Calculations on BRh₆Zr₂ (Fm-3m) with r2SCAN yield a direction-averaged CLTE at 300 K (full QHA with r2SCAN) of 7.9 ppm/K, a percentage of the positive CTE contribution offset by negative-Grüneisen modes at 300 K (r2SCAN) of 0.00 % and a mean linear CTE (300–1000 K) mismatch with 8 × 10⁻⁶/K (r2SCAN) of 0.2 ppm/K.
Calculations on KSeTl (R3m) with r2SCAN yield an optical dielectric constant calculated with r2SCAN of 5.56.
Calculations on Ge3AsO8 (Immm) with r²SCAN, from the Fermi surface yield an average plasma frequency of 2.62 eV.
Calculations on Nd₂O₆W (P2₁2₁2₁) with r²SCAN+U yield a volume per atom of 14.2 Å^3/atom. In experiments on Nd2O6W (C2/c), the volume is 13.86 Å³/atom (diffraction).
Calculations on Ba₂Sb₄Si (I-42d) (temperature: 300, bands: hse06, carriers: holes, doping: 19) with r²SCAN's bands fitted to HSE06's (with spin-orbit coupling) yield an energy gap Eg of the band structure used, at the HSE06+SOC level of 0.52 eV.
Calculations on TeZn (F-43m) with r2SCAN yield a ΔEf of -0.57 eV atom⁻¹. As measured, it has a formation enthalpy of -120 kJ/mol (cubic).
Calculations on As₄GeSe₈ (F-43m) with r²SCAN+rVV10 yield a ρ of 5.05 g/cm³, a formation energy ΔEcp relative to the most competing phases of 47 meV/atom and a cohesive energy of 3.04 eV atom⁻¹.
Calculations on Ge₃Li₂Pt (P6₃/mmc) with r2SCAN yield a ρ of 7.14 g/cm³, a formation energy ΔEcp relative to the most competing phases of 71 meV/atom, a cohesive energy of 3.79 eV atom⁻¹ and a density of states at the Fermi level of 0.17 per eV per atom.
With r²SCAN+U+rVV10, we obtain for Cr₃O₆V (R3) a ρ of 5.16 g/cm³ and a formation energy ΔEcp relative to the most competing phases of 7 meV/atom.
With r2SCAN, we obtain for GaK₂Sn₄Tl (Cc) (temperature: 300) a κL,c(300 K) from DFT (r2SCAN) + phonon BTE of 0.80 W/(m K).
With r2SCAN, we obtain for B₄C₂Ni₄ScZr (P4/mmm) a ρ of 6.04 g/cm³, a formation energy ΔEcp relative to the most competing phases of 54 meV/atom, a cohesive energy of 6.21 eV atom⁻¹ and a density of states at the Fermi level of 0.62 per eV per atom.
Calculations on Cs₃Sb₂Tl (C2/m) with r2SCAN yield a magnetic moment of 0.00 Bohr magnetons per atom.
Calculations on Y4BS3 (Cmmm) with PBEsol yield a ρ of 4.77 g/cm³, a formation energy ΔEcp relative to the most competing phases of 28 meV/atom and a density of states at the Fermi level of 0.31 per eV per atom.
With r²SCAN+rVV10, we obtain for Sb₂SnTe₄ (R-3m) a volume per atom of 32.5 Å^3/atom.
Calculations on Nb₂O₆Sn (C2/c) with r²SCAN+rVV10 yield a ρ of 5.74 g/cm³, a formation energy ΔEcp relative to the most competing phases of -34 meV/atom and a cohesive energy of 6.40 eV atom⁻¹.
With r2SCAN, we obtain for YbVO4 (I41/amd) (remark: the magnetic order is undecided) a site magnetic moment (max.) of 0.96 μB and a μ_0M_s of 0.00 T.